Computed values

When Ba2HfTiO6 (P4mm) is calculated with HSE06, the calculated minimum vertical gap between the valence and conduction bands is 4.14 eV, the calculated SOC-corrected band gap is 4.10 eV, the ρ_calc is 7.22 g/cc and the E_compound − E_competing phases is 1 meV atom⁻¹. As measured, BaHf0.5Ti0.5O3 (alloy, amorphous) has an optical gap of 4.6 eV (film, spectroscopic ellipsometry).
We ran HSE06 on C₆N₁₆ (P6₃/m, #176) and found that its calculated minimum vertical gap between the valence and conduction bands is 3.62 eV.
When Ag₂SeO₄ (Fddd, #70) is calculated with HSEsol, the calculated minimum vertical gap between the valence and conduction bands is 2.37 eV, the calculated SOC-corrected band gap is 2.14 eV, the ρ_calc is 5.88 g/cc and the E_compound − E_competing phases is -65 meV atom⁻¹.
We ran HSE06 on BiInO₄ (P2/c, #13) and found that its calculated minimum vertical gap between the valence and conduction bands is 1.18 eV.
When KCOF₃ (P2₁/c, #14) is calculated with HSE06, the calculated minimum vertical gap between the valence and conduction bands is 8.83 eV.
We ran HSE06 on LiGdO₂ (Pnma, #62) and found that its calculated minimum vertical gap between the valence and conduction bands is 5.98 eV and its calculated SOC-corrected band gap is 5.93 eV.
We ran r²SCAN on Ba₂Sn₃O₈ (C2/m, #12) and found that its calculated minimum vertical gap between the valence and conduction bands is 3.37 eV.
We ran HSE06+D3 on Tl₂ZrSeS₂ (P2₁/m, #11) and found that its calculated minimum vertical gap between the valence and conduction bands is 1.06 eV, its calculated SOC-corrected band gap is 1.04 eV, its ρ_calc is 7.09 g/cc and its E_compound − E_competing phases is -8 meV atom⁻¹.
We ran r²SCAN on Ba₂YFe₃O₈ (P4/mmm, #123) and found that its calculated minimum vertical gap between the valence and conduction bands is 0.81 eV and its calculated SOC-corrected band gap is 0.73 eV.
When TbO(NO₃) (P4̄2₁m, #113) is calculated with HSE06 (remark: 4f levels left out), the calculated minimum vertical gap between the valence and conduction bands is 5.32 eV and the calculated SOC-corrected band gap is 5.21 eV.
We ran HSE06 on AlSiCN (P3m1, #156) and found that its calculated minimum vertical gap between the valence and conduction bands is 4.90 eV.
We ran HSE06 on Li2W2O7 (P-1) and found that its calculated minimum vertical gap between the valence and conduction bands is 5.30 eV, its ρ_calc is 5.98 g/cc and its E_compound − E_competing phases is 7 meV atom⁻¹. In the lab, Li2W2O7 (P-1) shows an optical gap of 4.03 eV (powder, absorption onset in UV-Vis diffuse reflectance).